| Compound | Space group | System | experiment | Functional | Remark | Result |
|---|---|---|---|---|---|---|
| B2 MgSc | Pm-3m | -2% uniaxial strain along [110] | - | DFT (r2SCAN) | without LO-TO splitting | maximum zone-center phonon frequency (no LO-TO splitting) 276 cm⁻¹ |
| germanium(IV) nitride (Ge3N4) | I-43d, #220 | - | - | DFT (r2SCAN) | - | average volume per atom 11.3 Å³ per atom |
| B1 zinc(II) oxide | - | - | ZnO (hexagonal): band gap = 3.2 eV (300 K, direct) | HSE06@PBE | - | calculated electronic band gap 2.59 eV |
| Ag4PdNiSn2 | Pm, #6 | - | - | MACE-MPA-0 (machine-learned potential) | - | average volume per atom 17.8 Å³ per atom |
| TaSbO5 | I4mm, #107 | - | - | AM05 | doubtful | harmonic mean of the directional hole effective masses 1.477 m_e |
| Sn2Si6C7Ge | P3m1 | +2.4% biaxial strain in the (0001) plane, other dimensions held | - | DFT (PBE) | - | average nearest-neighbor distance ⟨d_NN⟩ 1.991 angstrom; shortest center-to-vertex distance in the Ge coordination polyhedron 2.298 angstrom; longest Ge–neighbour distance in the first coordination sphere 2.432 angstrom |
| ordered Zr0.5Ti0.5Si | P2_1/m, #11 | +1% biaxial strain in the (010) plane | - | DFT (PBE) | - | average volume per atom 16.6 Å³ per atom |
| WRe2S3Se3 | - | sheet, -1% biaxial strain in its plane | - | DFT (PBEsol) | doubtful | electron affinity χ 4.25 eV |
| BaCaSb4O12 | P-31m, #162 | +1.6% biaxial strain in the (0001) plane | - | PBE0@PBE | - | calculated electronic band gap 5.06 eV |
| α-Sn | Fd-3m | - | C11 = 69 GPa (gray tin, 300 K), C12 = 29.3 GPa (inelastic neutron scattering), C44 = 36.2 GPa (semiconducting form) | CHGNet 0.3.0 (machine-learned potential) | - | elastic stiffness constant C11 38.16 GPa; elastic stiffness constant C12 44.78 GPa; elastic stiffness constant C44 -9.70 GPa |
| edgarbaileyite (Hg6Si2O7) | - | -0.5% uniaxial strain along [010] | - | DFT (PBEsol) | - | m_e* 0.44 m_e |
| Ca4Mn4P3 | Cmcm, #63 | - | - | DFT (PBE) | - | average volume per atom 19.1 Å³ per atom |
| LiAgCuS2 | C2/m, #12 | - | - | DFT (PBEsol) | - | average volume per atom 18.3 Å³ per atom |
| ordered Ta0.2Nb0.8N | C2/m, #12 | - | - | DFT (PBEsol) | - | electronic density of states near the Fermi level (within about 0.2 eV) 0.408 states/eV per atom |
| hexagonal H2CdO2 | - | -1.6% biaxial strain in the (0001) plane | H2CdO2 (P-3m1): band gap = 4.45 eV (nanostructure, 40 nm, optical absorption) | PBE+D3(BJ) | - | calculated electronic band gap 1.73 eV |
| SnSi3C4 | P-43m | -1.6% uniaxial strain along [111] | - | GW (G0W0@PBE) | - | calculated minimum direct band gap 2.417 eV |